Calculated properties

Within PBEsol+SOC, TiAlC2 in P3m1 (on the lattice of WAlC2) is found to have a computed band gap of 0.00 eV.
Within r2SCAN, Al3Cu5 in Cmmm, No. 65 is found to have a volume of 12.5 Å3/atom.
Within PBEsol, Al2PtSrSi in I4mm, No. 107 is found to have a volume of 19.3 Å3/atom.
Within LDA, hafnium monoboride in Cmcm, No. 63 is found to have a volume of 12.4 Å3/atom.
Within HSE06, NiHf6Sb2 in P-62m, No. 189 is found to have a density of states N(E) averaged over approximately E_F ± 0.2 eV of 0.419 states/eV per atom.
Sn2Hg3Se4Te in R3m, No. 160 was studied in PBEsol (remark: doubtful), where its density of states N(E) averaged over approximately E_F ± 0.2 eV equals 0.350 states/eV per atom.
Within HSE06, Cu2Ba4Sb3P in Cm, No. 8 is found to have a density of states N(E) averaged over approximately E_F ± 0.2 eV of 0.425 states/eV per atom.
Within HISS, SnZnMn in P4/nmm, No. 129 (remark: not the ground state) is found to have a volume of 19.7 Å3/atom.
anti-CdCl2-type diyttrium carbide (strained +3% in shear between [11-20] and [1-100]) was studied in HSE06, where its computed band gap equals 0.00 eV. As measured, unstrained Y2C (R-3m) has a band gap of 0 eV (metallic, no gap).
Within r2SCAN+D4, zinc cyanamide in I-42d, No. 122 (at p = 4 GPa) is found to have a volume of 12.0 Å3/atom. As measured, ZnCN2 (I-42d) at ambient pressure has a volume of 13.16 Å³/atom (293 K, diffraction).
Within HSEsol, Ga9Mo2Ti in Fmmm, No. 69 is found to have a computed band gap of 0.00 eV.
InCu2La2 in Immm, No. 71 was studied in PET-OMat-S (machine-learned potential) (remark: without LO-TO splitting), where its ω_max(Γ) equals 154 cm^-1.
ZnCuZrSc in P4mm, No. 99 (constrained to the ScZrAuZn lattice) was studied in r2SCAN, where its ⟨d_NN⟩ equals 2.889 Å and its average distance from the Cu site to its 14 nearest neighbors equals 3.084 Å.
BiCsS2 in R-3m, No. 166 was studied in MACE-MPA-0 (machine-learned potential), where its incompressibility equals 35 GPa.
Within BEEF-vdW, HfTe3 in P21/m is found to have a formation energy per atom of -0.58 eV per atom.
AlGa2In3P6 in P-4m2, No. 115 was studied in r2SCAN, where its CBM effective mass equals 0.14 mₑ.
Within PBEsol, CSi4 in C2/m is found to have an incompressibility of 119 GPa.
Cs3Au2I in P4/mmm was studied in r2SCAN (remark: without LO-TO splitting), where its ω_max(Γ) equals 80 cm^-1.
MgTa3 in P4/mmm, No. 123 was studied in r2SCAN, where its lowest ω_opt(Γ) (< 0 if imaginary) equals 103.7 cm^-1.
Within MACE-MPA-0 (machine-learned potential), PdBaS2O6 in C2/c, No. 15 is found to have an incompressibility of 35 GPa.
CrNiF6 in R-3, No. 148 (constrained to the NiMoF6 lattice) was studied in MACE-MPA-0 (machine-learned potential) (remark: without LO-TO splitting), where its ω_max(Γ) equals 549 cm^-1.
Within r2SCAN, Zn2Cd2Se3Te in C2, No. 5 (remark: doubtful) is found to have an average high-frequency dielectric constant of 6.880 and a static refractive index n(0) averaged over directions of 2.623.
Within r2SCAN, Ti4Fe in I4/m (+1.6% biaxial strain in the (001) plane, other dimensions held) is found to have a density of states N(E) averaged over approximately E_F ± 0.2 eV of 1.234 states/eV per atom, an elastic strain energy of 7.545 meV atom⁻¹ and an average of the two in-plane principal stresses (tension taken as positive) of 4.693 GPa.
Within MACE-MPA-0 (machine-learned potential), AuTaZr2N in P4/mmm, No. 123 is found to have a volume of 16.7 Å3/atom.
Cd4PbTeSe4 in Cm, No. 8 was studied in PBEsol, where its ω_max(Γ) of the simulation cell equals 186.9 cm^-1 and its PbCd4Te5–PbCd4Se5 mixing energy (Imm2 endmembers as reference) equals 1.20 meV atom⁻¹.
Within PET-MAD-S 1.6 (machine-learned potential), InWO4 in Cmmm, No. 65 ((001) plane strained biaxially by +3%, remaining dimensions unchanged) is found to have a lowest ω_opt(Γ) (< 0 if imaginary) of 118.8 cm^-1.
AlB2-type yttrium disilicide (+1.2% uniaxial strain parallel to [1-100]) was studied in PBEsol, where its density of states N(E) averaged over approximately E_F ± 0.2 eV equals 0.570 states/eV per atom, its avg. Fermi velocity v_F equals 6.925 10⁵ m/s and its stress along the uniaxial loading direction (positive for tension) equals -1.402 GPa.
Co4Mn in I4/m, No. 87 was studied in r2SCAN (remark: doubtful), where its formation energy per atom equals -0.01 eV per atom.
Within vdW-DF-C09, PtSBr2 in P21/m, No. 11 (biaxial ε_∥ = +2%, (100) plane) (remark: without LO-TO splitting) is found to have an ω_max(Γ) of 366 cm^-1.
Within r2SCAN, iridium oxide in P42/mnm, No. 136 (-2% uniaxial strain parallel to [100]) is found to have a computed band gap of 0.00 eV. Experiment gives unstrained IrO2 (rutile, P42/mnm) a band gap of 0 eV (metallic, no gap).
Within r2SCAN, SnCo3Fe2 in P-3m1, No. 164 (constrained to the Fe2Co3Ge lattice) is found to have a magnetic moment of 1.80 μB per atom.
VRu2Zn in P4/mmm (-0.5% uniaxial strain along [110]) was studied in r2SCAN, where its density of states N(E) averaged over approximately E_F ± 0.2 eV equals 0.641 states/eV per atom, its avg. Fermi velocity v_F equals 3.713 10⁵ m/s, its elastic strain energy equals 0.299 meV atom⁻¹ and its stress along the uniaxial loading direction (positive for tension) equals -1.487 GPa.